Computed values

- MnV₂O₄ (Fd-3m): BLYP lattice constant a 8.572 Å; vs experiment: a = 8.52 Å (cubic spinel, 298 K)
- wurtzite copper hydride: BLYP lattice constant a 2.911 Å, lattice constant c 4.709 Å; vs experiment: a = 2.899, c = 4.623 Å (wurtzite)
- delafossite LaCuO₂ (R-3m): revTPSS lattice constant a 3.852 Å, lattice constant c 16.899 Å; vs experiment: a = 3.83, c = 17.1 Å (diffraction)
- β-sodium ferrite: r²SCAN+rVV10 lattice constant a 5.638 Å, lattice constant b 7.058 Å, lattice constant c 5.339 Å; vs experiment: a = 5.672, b = 7.136, c = 5.377 Å (diffraction, on the paper's own axes)
- bcc rubidium: DFT (PBE) lattice constant a 5.669 Å; vs experiment: a = 5.705 Å (bcc, 293 K)
- B20 PtAl (P213): r2SCAN meta-GGA lattice constant a 4.875 Å; vs experiment: a = 4.863 Å (FeSi type, powder XRD with LaB6 standard)
- La₃Si₂ (P4/mbm): MS2 lattice constant a 7.898 Å, lattice constant c 4.411 Å; vs experiment: a = 7.87, c = 4.5 Å
- rock-salt LaP (Fm-3m): r²SCAN+D4 lattice constant a 6.054 Å; vs experiment: a = 6.02 Å (cubic)
- Zn₂MoO₄(SeO₃) (P2₁): revPBE+D3 (remark: D3 may have made this false) lattice constant a 5.173 Å, lattice constant b 8.318 Å, lattice constant c 7.267 Å, cell angle β 98.92 degrees
- Cs₂AgF₄ (Cmce): r²SCAN+D3 lattice constant a 14.260 Å, lattice constant b 6.406 Å, lattice constant c 6.405 Å
- HgCr2Se4 (Fd-3m): r²SCAN+D4 lattice constant a 10.782 Å; vs experiment: a = 10.743 Å (spinel)
- Ag₇AsS₆ (P2₁3): rVV10 lattice constant a 10.632 Å; vs experiment: a = 10.475 Å (diffraction)